First-principles data

Measurements on Sb2Se3 (orthorhombic, Pbnm setting, Pnma) find an ionisation energy of 5.13 eV ((100) face, XPS valence band edge and secondary electron cut-off). According to r²SCAN, an isolated sheet of orthorhombic Sb$_2$Se$_3$ (2-layer) has an ionisation energy of 5.32 eV. According to MS2, the (100) surface of GaAl4P5 [I-4] (4.3 Å film) has an ionisation energy of 5.95 eV. Experimentally, TiO2 (anatase, I41/amd) has an ionisation energy of 7.3 eV (valence band maximum relative to vacuum). According to GGA-PBE, the (100) surface plane of TiO$_2$-II [Pbcn] (4.6 Å thick) has an ionisation energy of 7.91 eV. Experiment gives ZnTe (F-43m) an ionisation energy of 5.79 eV. At the HSE06@PBE level, the (11$\bar{2}$0) surface plane of wurtzite ZnTe [P6$_3$mc] (8.6 Å thick) shows an ionisation energy of 5.83 eV. At the revPBE level, the (11-20) surface of Mg2Zn2S3Se [P3m1] (9.8 Å film) shows an ionisation energy of 5.84 eV. According to HSE06@PBE, the (001) surface plane of tetragonal γ-AlLiO$_2$ (4.7 Å thick) has an ionisation energy of 7.37 eV. When Bi2Te3 (R-3m) is measured, the ionisation energy is 5.3 eV (photoemission threshold). At the DFT-LDA level, an isolated sheet of Bi$_2$Te$_3$ [R$\bar{3}$m] (2-layer) shows an ionisation energy of 5.22 eV. At the r²SCAN level, an isolated sheet of FeOCl [Pmmn] (3-layer) (remark: not the ground state) shows an ionisation energy of 6.94 eV. At the DFT-LDA level, the (10-10) surface of wurtzite CdO [P63mc] (12.4 Å film) shows an ionisation energy of 5.90 eV. At the GGA-PBEsol level, a sheet of WMoSe4 shows an ionisation energy of 5.05 eV. At the r²SCAN level, the (11-20) surface of SnCdSeTe [R3m] (8.5 Å film) shows an ionisation energy of 4.63 eV. According to GGA-PBE, an isolated sheet of Si$_3$H has an ionisation energy of 4.84 eV. According to r2SCAN+D4, an isolated sheet of Ga$_3$InSe$_4$ [P2$_1$/m] (3-layer) (remark: doubtful) has an ionisation energy of 5.58 eV. At the HSE06@PBE level, a sheet of BiSbSeTe2 [Pm] (1 layer) (remark: doubtful) shows an ionisation energy of 5.12 eV. According to GGA-PBEsol, the In2GaAlAs3P (010) surface [Cm, monoclinic] (4.1 Å thick film) has an ionisation energy of 5.35 eV. According to WC, the (001) surface plane of rutile HfO$_2$ (11.2 Å thick) has an ionisation energy of 5.45 eV. According to HSEsol, an isolated sheet of Al$_3$Ga$_2$InTe$_6$ (remark: doubtful) has an ionisation energy of 5.62 eV. According to HSE06@PBE, an isolated sheet of In$_2$SeS [P6$_3$mc] (2-layer) (remark: doubtful) has an ionisation energy of 6.48 eV. At the HSE06@PBE level, a (100) film of Ga2O3 (about 12 Å thick, with In for the outermost Ga) shows an ionisation energy of 7.88 eV. According to r2SCAN+D4, the (0001) surface of β-Si3N4 [P63/m] (7.3 Å film) has an ionisation energy of 6.01 eV. At the GGA-PBEsol level, the (010) surface of LiInSe2 [Pna21] (4.2 Å film) shows an ionisation energy of 6.19 eV. At the GGA-PBE level, the (010) surface plane of Hg$_3$Cd$_2$Se$_2$Te$_3$ [Cm] (4.6 Å thick) shows an ionisation energy of 5.33 eV. According to DFT-LDA, a (110)-cut slab of AlAs (slab thickness of about 12 Å) has an ionisation energy of 5.39 eV. According to WC, the (010) surface of LiCoF4 [P21/c] (7.2 Å film) (remark: not the ground state) has an ionisation energy of 7.44 eV.